First-principles data

* ordered Mg₀.₅Cd₀.₅Te(100) surface (No. 115), against: CdTe: HSE06, as a correction to r²SCAN+rVV10 ionization energy I from DFT-HSE06 6.08 eV, electron affinity (EA) from the HSE06 hybrid functional 3.75 eV
* As1 In3 Te3(010) surface (No. 8), atoms: as cut: HSE06, as a correction to r²SCAN+rVV10 ionization energy I from DFT-HSE06 4.68 eV, electron affinity (EA) from the HSE06 hybrid functional 4.23 eV
* LiNbO3-type zinc metastannate(112̄0) surface (No. 161): HSE06, as a correction to r²SCAN+rVV10 ionization energy I from DFT-HSE06 8.66 eV, electron affinity (EA) from the HSE06 hybrid functional 5.45 eV
* Cu1 Ge1 In1 S4(100) surface (No. 82): HSE06, as a correction to r²SCAN+rVV10 ionization energy I from DFT-HSE06 7.01 eV, depth of the HSE06 conduction band edge below the vacuum level at the most stable surface 4.42 eV
* Er2CdS4 (Fd-3m), (100) surface: HSE06, as a correction to r²SCAN+rVV10 (remark: 4f levels left out) ionization energy I from DFT-HSE06 6.31 eV, depth of the HSE06 conduction band edge below the vacuum level at the most stable surface 4.22 eV
* two-layer pseudowollastonite (calcium metasilicate), (101̄) face, atoms: as cut, against: GaN: HSE06, as a correction to r²SCAN ionization energy I from DFT-HSE06 8.84 eV, electron affinity (EA) from the HSE06 hybrid functional 2.30 eV
* Cr1 Mn2 O6 Sb1(112̄0) surface (No. 146): HSE06, as a correction to r²SCAN+U+rVV10 (remark: from the mean of two faces 0.4 eV apart) ionization energy I from DFT-HSE06 6.76 eV, depth of the HSE06 conduction band edge below the vacuum level at the most stable surface 3.57 eV
* praseodymium scandate(010) surface (No. 62), against: GaN: HSE06, as a correction to r²SCAN (remark: 4f levels left out) ionization energy I from DFT-HSE06 5.35 eV, electron affinity (EA) from the HSE06 hybrid functional -0.76 eV
* Be1 Cu2 S4 Si1(100) surface (No. 82): HSE06, as a correction to r²SCAN+rVV10 ionization energy I from DFT-HSE06 7.02 eV, electron affinity (EA) from the HSE06 hybrid functional 4.03 eV
* aluminum arsenate(100) surface (No. 82): HSE06, as a correction to r²SCAN+rVV10 ionization energy I from DFT-HSE06 11.47 eV, depth of the HSE06 conduction band edge below the vacuum level at the most stable surface 4.83 eV
* maricite-type sodium iron phosphate(100) surface: HSE06, as a correction to r²SCAN+rVV10 (remark: about 0.9 eV more on a face of like energy) ionization energy I from DFT-HSE06 5.11 eV, depth of the HSE06 conduction band edge below the vacuum level at the most stable surface 1.03 eV
* Ag2 Cd1 Si1 Te4(102) surface (No. 121): HSE06, as a correction to r²SCAN+rVV10 ionization energy I from DFT-HSE06 5.40 eV, electron affinity (EA) from the HSE06 hybrid functional 4.16 eV
* Cu2 Si1 Te4 Zn1(001) surface (No. 121): HSE06, as a correction to r²SCAN+rVV10 (remark: about 0.3 eV more on a face of like energy) ionization energy I from DFT-HSE06 4.76 eV, depth of the HSE06 conduction band edge below the vacuum level at the most stable surface 3.59 eV
* columbite-type magnesium niobate(010) surface: HSE06, as a correction to r²SCAN+rVV10 (remark: about 0.7 eV less on a face of like energy) ionization energy I from DFT-HSE06 8.54 eV, depth of the HSE06 conduction band edge below the vacuum level at the most stable surface 3.34 eV
* Ag2 Al2 S1 Se3(110) surface (No. 5): HSE06, as a correction to r²SCAN+rVV10 (remark: from the mean of two faces 0.3 eV apart) ionization energy I from DFT-HSE06 6.36 eV, depth of the HSE06 conduction band edge below the vacuum level at the most stable surface 3.73 eV
* Cu1 Nd1 S3 Sr1(101) surface (No. 62): HSE06, as a correction to r²SCAN+rVV10 (remark: about 1.0 eV less on a face of like energy; 4f levels left out) ionization energy I from DFT-HSE06 6.29 eV, depth of the HSE06 conduction band edge below the vacuum level at the most stable surface 4.21 eV
* Cd1 Cu2 S1 Se3 Si1(001) surface (No. 8): HSE06, as a correction to r²SCAN+rVV10 ionization energy I from DFT-HSE06 5.41 eV, depth of the HSE06 conduction band edge below the vacuum level at the most stable surface 3.57 eV
* Bi1 O2 Rb1(010) surface (No. 15): HSE06, as a correction to r²SCAN+rVV10 ionization energy I from DFT-HSE06 4.15 eV, electron affinity (EA) from the HSE06 hybrid functional 1.19 eV
* Bi1 Rb1 Te3 Zn1(010) surface (No. 63): HSE06, as a correction to r²SCAN+rVV10 (remark: about 1.6 eV more on a face of like energy) ionization energy I from DFT-HSE06 3.50 eV, depth of the HSE06 conduction band edge below the vacuum level at the most stable surface 2.64 eV
* CdI2-type zirconium diselenide(0001) surface: HSE06, as a correction to r²SCAN+rVV10 ionization energy I from DFT-HSE06 6.08 eV, electron affinity (EA) from the HSE06 hybrid functional 5.11 eV; vs lab value: ZrSe2 (P-3m1): ionisation energy 6.12 eV (single crystal, (001) face, photoemission), electron affinity 5.02 eV ((001) face, photoemission threshold minus known band gap)
* Sn2O3 (R-3), (0001) surface: HSE06, as a correction to r²SCAN+rVV10 ionization energy I from DFT-HSE06 5.57 eV, depth of the HSE06 conduction band edge below the vacuum level at the most stable surface 2.35 eV
* Al1 Si1 Te1(112̄0) surface (No. 166): HSE06, as a correction to r²SCAN+rVV10 ionization energy I from DFT-HSE06 5.10 eV, electron affinity (EA) from the HSE06 hybrid functional 3.82 eV
* Ga4 O8 Sn1(201̄) surface (No. 12): HSE06, as a correction to r²SCAN+rVV10 ionization energy I from DFT-HSE06 9.90 eV, depth of the HSE06 conduction band edge below the vacuum level at the most stable surface 5.79 eV
* CdZn4Se5 (I-4m2), (1110) surface: HSE06, as a correction to r²SCAN+rVV10 ionization energy I from DFT-HSE06 6.24 eV, electron affinity (EA) from the HSE06 hybrid functional 4.08 eV